r2SCAN gives HfTi2N2 (space group R-3m) a bulk modulus of 219 GPa.
r2SCAN predicts that CaCo2GeN (space group Cmcm) has a bulk modulus of 125 GPa.
r2SCAN predicts that ordered Zr0.5Ti0.5Cr2 (space group P-3m1) has a bulk modulus of 120 GPa.
r2SCAN predicts that Zr3TiPb2N2 (space group P3m1) has a bulk modulus of 134 GPa.
r2SCAN predicts that Cr2IrAl2B2 (space group Cmmm) has a bulk modulus of 246 GPa.
r2SCAN gives Na3BeAlSi2O8 (space group P21212) a bulk modulus of 80 GPa.
PBEsol predicts that B2 FeCo (space group Pm-3m) has a bulk modulus of 219 GPa. Experiment gives FeCo (Pm-3m) a bulk modulus of 188 GPa (300 K).
r2SCAN+rVV10 gives LuSb3O9 (space group Cc) a bulk modulus of 102 GPa.
r2SCAN predicts that LiZnPS4 (space group I-4) has a bulk modulus of 34 GPa.
r2SCAN+rVV10 predicts that SrCaMgAs2 (space group Cmc2_1) has a bulk modulus of 45 GPa.
r2SCAN gives Hf2BN (space group Cmcm) a bulk modulus of 237 GPa.
r2SCAN predicts that Sb2O5 (space group C2/c) has a bulk modulus of 151 GPa.
r2SCAN+rVV10 gives RbSrBr3 (space group Cmcm) a bulk modulus of 20 GPa.
r2SCAN predicts that KCo2Se3 (space group P2_1/m) has a bulk modulus of 32 GPa.
r2SCAN predicts that ceria (CeO2) (space group Fm-3m) has a bulk modulus of 192 GPa. In the lab, CeO2 (Fm-3m) shows a bulk modulus of 220 GPa (powder, high-pressure synchrotron X-ray diffraction).
r2SCAN predicts that Pt2In3 (space group P-3m1) has a bulk modulus of 128 GPa.
r2SCAN predicts that Pd5Al3 (space group Pbam) has a bulk modulus of 175 GPa.
r2SCAN predicts that Sc3S2 (space group R-3m) (spin-unpolarized) has a bulk modulus of 89 GPa.
r2SCAN+rVV10 predicts that ordered WTe0.5S1.5 (space group P3m1) has a bulk modulus of 56 GPa.
r2SCAN predicts that ZnAl2GeN4 (space group I-42m) has a bulk modulus of 200 GPa.
r2SCAN gives BaRh2Ge2 (space group I4/mmm) a bulk modulus of 71 GPa.
r2SCAN+U gives MgO (space group Fm-3m) a bulk modulus of 167 GPa. In experiments on it, the bulk modulus is 162 GPa (periclase, 298 K).
r2SCAN+rVV10 predicts that In2SnS (space group I-42d) has a bulk modulus of 46 GPa.
r2SCAN gives Cu4TiS4 (space group I-42m) a bulk modulus of 84 GPa.
r2SCAN+rVV10 gives Mg2O(OH)2 (space group P-3m1) a bulk modulus of 72 GPa.
r2SCAN gives ordered GeSe0.25S0.75 (space group P-1) a bulk modulus of 23 GPa.
r2SCAN predicts that Mn2TiGa (space group P4/mmm) has a bulk modulus of 108 GPa.
r2SCAN gives LiIr2Si (space group Fm-3m) a bulk modulus of 254 GPa.
r2SCAN predicts that CePtBi (space group F-43m) has a bulk modulus of 87 GPa.
r2SCAN predicts that orthorhombic LiGaSe2 has a bulk modulus of 39 GPa.
r2SCAN gives ThOs2Ge2 (space group I4/mmm) a bulk modulus of 178 GPa.
r2SCAN predicts that La3Ge2Si2 (space group Immm) has a bulk modulus of 75 GPa.